First-principles data

rhombohedral ordered GaP0.2As0.6Sb0.2 in R3m; hybrid DFT (HSE06); computed band gap 0.47 eV
Fe3Co2Ni2 in R3m, (11-20) surface, 6.2 Å film; DFT-LDA; computed band gap 0.00 eV
orthorhombic Ta3WMo4Ru4Pt4 in Immm; r2SCAN+SOC; computed band gap 0.00 eV
Mg4Zr5 in I4/mmm, (100) surface, 18.8 Å film; DFT-LDA; computed band gap 0.00 eV
cubic Sr2Rh (111) surface in Fm-3m, t_film = 8.3 Å; hybrid DFT (HSE06); computed band gap 0.00 eV
cubic ordered Ca2Zn0.25Cd0.75Si in Pm-3m; hybrid DFT (HSE06); computed band gap 0.00 eV
cubic NbFeIrAl in F-43m; HISS; computed band gap 0.00 eV
tetragonal TaNb2Mo5 (100) surface in I4/mmm, t_film = 6.7 Å; HSE12s; computed band gap 0.00 eV
trigonal AgCu4Al3 in P3m1; hybrid DFT (HSE06); computed band gap 0.00 eV
BaGa2Ge2 in I4/mmm, (100) surface, 8.9 Å film; hybrid DFT (HSE06); computed band gap 0.00 eV
orthorhombic NbNiGe in Pnma; optB86b-vdW; computed band gap 0.00 eV
orthorhombic CrAs2 (chromium diarsenide) in Cmc21, (110) surface, t_film = 8.8 Å; DFT (PBEsol) (remark: doubtful); computed band gap 0.00 eV
γ′-Fe3PtN; DFT (r2SCAN); computed band gap 0.00 eV
Al4NP3 in R3m; DFT (r2SCAN); computed band gap 0.87 eV
monoclinic ordered Na0.5Li0.5B6C in Pm; WC; computed band gap 1.42 eV
triclinic Cd2SnSe3S in P1; DFT (PBEsol); computed band gap 0.73 eV
monoclinic ordered Ga0.2Al0.8P0.8As0.2 (010) surface in Cm, t_film = 3.9 Å; HSEsol; computed band gap 2.82 eV
hexagonal MgTi4InN2 (11-20) surface in P-6m2, t_film = 4.6 Å; DFT (PBEsol); computed band gap 0.00 eV
CsCl-type PdMg; LAK; computed band gap 0.00 eV
orthorhombic BiInSe3 (010) surface in Pnma, t_film = 6.1 Å; DFT (r2SCAN); computed band gap 1.76 eV; vs measured: BiInSe3 (alloy, R-3m): band gap 0.85 eV (film, optical)
hexagonal Ag5Al (10-10) surface in P-62m, t_film = 8.6 Å; hybrid DFT (HSE06); computed band gap 0.00 eV
tetragonal CaMgGa2Al (100) surface in I-4m2, t_film = 10.6 Å; hybrid DFT (HSE06); computed band gap 0.00 eV
monoclinic LaLuCu2O5 in Cm; PBEsol+DMFT; computed band gap 0.00 eV
Fe2Zr3Si4 in C2/m, (010) surface, 3.9 Å film; hybrid DFT (HSE06); computed band gap 0.00 eV
orthorhombic ScAgGa in Immm; HISS; computed band gap 0.00 eV
tetragonal LaYBi (100) surface in P4/nmm, t_film = 6.9 Å; HISS; computed band gap 0.00 eV
ZrTe2S in P21/m; rMS-RPBEl; computed band gap 0.00 eV
Mg2ZnSi, (010) slab, about 8 Å thick, orientation given in the ordered crystal's axes, with aluminum in place of the outermost magnesium; BEEF-vdW; computed band gap 0.00 eV
orthorhombic InAl2As3 (100) surface in Pmn21, t_film = 4.1 Å; GW (G₀W₀@r2SCAN); computed band gap 3.25 eV
tetragonal BaMgAg2In (100) surface in I-4m2, t_film = 9.0 Å; hybrid DFT (HSE06); computed band gap 0.00 eV
Sc2AlSi2 in P4/mbm, (100) surface, 16.4 Å film; hybrid DFT (HSE06); computed band gap 0.00 eV
trigonal CsMnVCl6 (11-20) surface in P312, t_film = 6.3 Å; hybrid DFT (HSE06); computed band gap 3.10 eV